Simulation summary

- CaNiO₂ (Cmcm, No. 63): DFT-r2SCAN highest spin moment of any atom 0.000 μ_B
- CaCoOS (Cmc2₁, No. 36): DFT (LDA) highest spin moment of any atom 1.887 μ_B; vs measured: CaCoOS (P63mc): ordered moment 2.72 μB (for Co, 8 K, neutron powder diffraction)